Task: estimate the r2SCAN+rVV10 result for Sn3MoO6 (space group P21/c).
Answer: volume 15 Å³ per atom

Q: What does r2SCAN give for MgMnN2 (space group R-3m) (without spin polarization)?
A: The heat of formation is -0.4 eV atom⁻¹.

Q: What does r2SCAN give for Zn3WO5 (space group P1)?
A: The volume is 12 Å³ per atom.

Task: estimate the r2SCAN result for the (110) surface of Ta2IrSi (space group P42/n).
Answer: work function φ 4.2 eV

Task: estimate the r2SCAN+rVV10 result for TaNb2Te5 (space group P63/mmc) (remark: the magnetic order is undecided).
Answer: magnetic moment 0.0 μB/atom

Q: What does RPBE give for the (110) surface of Rh2BeSi (space group Fm-3m)?
A: The hydrogen adsorption energy calculated with the RPBE functional is -0.53 eV.

Task: estimate the r2SCAN result for Mg2Ru2O7 (space group I4122).
Answer: volume 11 Å³ per atom

Q: What does the RPA on two polymorphs give for NiAs-type MgTe?
A: The RPA correction to the energy difference E − E_start is 0.0 meV per atom and the E_RPA − E_RPA(start) is 0.0 meV per atom.

Task: estimate the r2SCAN result for Li2B3O4N (space group I-4m2).
Answer: heat of formation -2.2 eV atom⁻¹

Q: What does r2SCAN+rVV10 give for WSe2 (space group P31m)?
A: The volume is 21 Å³ per atom.
In the lab, WSe2 (P63/mmc) shows a volume of 20.15 Å³/atom (diffraction).

Task: estimate the r2SCAN result for Bi2O3 (space group R-3m).
Answer: heat of formation -1.0 eV atom⁻¹
As measured, Bi2O3 (α (bismite), P21/c) has a formation enthalpy of -573.9 kJ/mol, or -1.1896 eV/atom (298 K).

Q: What does r2SCAN+rVV10 give for ZrNO4 (space group C2/m)?
A: The volume is 14 Å³ per atom.

Task: estimate the r2SCAN result for CaZn2CoTe4 (space group P3m1).
Answer: heat of formation -0.7 eV atom⁻¹

Q: What does r2SCAN give for SrGaS3 (space group C2)?
A: The volume is 24 Å³ per atom.

Q: What does r2SCAN+U give for Fe2IrO6 (space group P-31m)?
A: The calculated energy gap is 0.0 eV.

Q: What does r2SCAN give for Rb3Y2(AsO4)3 (space group Ia-3d)?
A: The shear modulus μ is 41 GPa and the Young's modulus is 106 GPa.

Task: estimate the r2SCAN result for Y6CrGe (space group P-4).
Answer: theoretical density 4.73 g cm⁻³, energy above the convex hull of competing phases 100 meV per atom, cohesion energy 4.22 eV atom⁻¹ and electronic DOS g(E_F) 0.73 per eV per atom

Q: What does r2SCAN give for CaScO2 (space group R-3m)?
A: The magnetic moment is 0.0 μB/atom.

Task: estimate the r2SCAN+rVV10 result for klockmannite CuSe.
Answer: calculated energy gap 0.0 eV

Q: What does r2SCAN give for ZrNbN2 (space group R-3m)?
A: The bulk modulus K is 291 GPa.

Q: What does r2SCAN give for Ni2BeSi2 (space group P-3m1)?
A: The bulk modulus K is 187 GPa.

Task: estimate the r2SCAN result for Ti5VN8 (space group F-43m).
Answer: volume 11 Å³ per atom

Task: estimate the r2SCAN+U result for Mn2CrO6 (space group P42/mnm).
Answer: magnetic moment 0.0 μB/atom

Q: What does r2SCAN give for BiAlO3 (space group Pca21)?
A: The calculated minimum direct band gap is 4.18 eV.

Q: What does diffusion Monte Carlo on cohesion (with LDA's fixed nodes) give for Cs4CI3 (space group R-3m)?
A: The DMC cohesive energy is 3.15 eV atom⁻¹.

Task: estimate the r2SCAN result for Ti4CrAl3 (space group P4/mmm).
Answer: magnetic moment 0.0 μB/atom

Q: What does r2SCAN+rVV10 give for Zn2OS (space group R3m)?
A: The volume is 15 Å³ per atom.

Task: estimate the r2SCAN result for the (331) surface of MnFe2 (space group Fd-3m).
Answer: specific surface energy 2.1 J m⁻²

Task: estimate the r2SCAN result for the (111) surface of Y2NF3 (space group P42/mcm).
Answer: specific surface energy 0.7 J m⁻²

Task: estimate the HSE06 result for La12Cu5AlSi3Se9S19 (space group P1).
Answer: calculated minimum direct band gap 2.63 eV

Task: estimate the r2SCAN result for Ga5RuO4 (space group C2/m).
Answer: heat of formation -1.5 eV atom⁻¹

Q: What does HSE06 with spin-orbit coupling give for Cs3BaSrAu4Bi (space group R3m)?
A: The E_g(HSE06) − E_g(HSE06+SOC) is 0.00 eV.